Simulation summary

- YTh3(111) surface (space group Pm-3m), 11.5 Å thick film: r2SCAN+D3(BJ) computed band gap 0.00 eV
- AgP2BiSe6 (space group R-3): HSE06@PBE computed band gap 1.98 eV [expt.: band gap = 1.44 eV (single crystal, optical transmission)]
- MgO, (10-10) film, about 14 Å thick: HSE06@PBE computed band gap 4.51 eV
- InGaAlAs3(100) surface (space group Imm2), 8.2 Å thick film: HSE06@PBE computed band gap 1.59 eV
- boron phosphide, (110) thin film, t ≈ 11 Å, outermost P atoms replaced with Sb: LDA computed band gap 0.00 eV
- antifluorite K2PtCl6 (space group Fm-3m): HSE06@PBE computed band gap 3.18 eV
- rhombohedral indium sesquioxide(0001) surface, 4.9 Å thick film: PBE computed band gap 1.19 eV [expt.: bulk In2O3 (corundum (α), R-3c): optical gap = 3.7 eV]
- CaAsTe3 (space group R-3), free-standing 2D crystal, 3L: r2SCAN+D4 computed band gap 1.16 eV